Formula & Symmetry & System & experiment & Theory & Remark & Result \\
\hline
HfWO5 & Pm & - & - & SevenNet-0 (machine-learned potential) & - & cell volume per atom 14.3 Å³/atom \\
SiS$_2$ & P6$_3$/mmc & - & SiS2 (I-42d): volume = 21.34 Å³/atom (diffraction) & r2SCAN+D3(BJ) & - & cell volume per atom 18.0 Å³/atom \\
Ru-Pt compound Ru$_9$Pt & P$\bar{6}$m2 & - & - & PBEsol & - & volumetric mass density 13.61 g/cm^3; ⟨d$_{NN}$⟩ 2.617 Å; unit-cell parameter a 2.698 Å; lattice parameter c 21.39 Å; average Pt-site bond length (12 nearest neighbors) 2.726 Å \\
ordered TiVS$_{0.5}$Se$_{3.5}$ & P3m1 & on the lattice of Ti2Mo2SSe7 & - & vdW-DF2 & - & calculated energy band gap 0.00 eV \\
Mn-Pt compound MnPt$_3$ & P4/mmm & - & MnPt3 (Pm-3m): volume = 14.80 Å³/atom (diffraction) & rSCAN & not the ground state & cell volume per atom 15.1 Å³/atom \\
lead mercury tin sulfide (Pb$_2$HgSn$_3$S$_6$) & C2/m & - & - & r2SCAN & - & m$_e$* 0.19 m₀ \\
calcium yttrium telluride (Ca$_3$YTe$_4$) & Cmmm & - & - & HSE06 & - & calculated energy band gap 0.00 eV \\
Mn4Co2SnSi & P-4m2 & - & - & PBEsol & doubtful & formation energy -0.18 eV atom⁻¹ \\
Cu4Ni & I4/mmm & - & - & r2SCAN & - & formation energy 0.02 eV atom⁻¹ \\
titanium platinum boride (Ti$_3$PtB$_4$) & Pmmm & - & - & PBEsol+DMFT & - & max. long-lived d moment (PM state) 0.061 Bohr magnetons; max. instantaneous d moment 1.566 Bohr magnetons; quasiparticle mass renormalization 1.085 \\
La-Hg-Bi compound La$_3$Hg$_3$Bi$_4$ & I$\bar{4}$3d & - & - & MACE-MPA-0 (machine-learned potential) & - & formation energy -0.57 eV atom⁻¹ \\
IrSeSO8 & Cm & - & - & MACE-MPA-0+D3(BJ) (machine-learned potential) & without LO-TO splitting & highest-frequency Γ mode without LO–TO splitting 1229 cm^-1 \\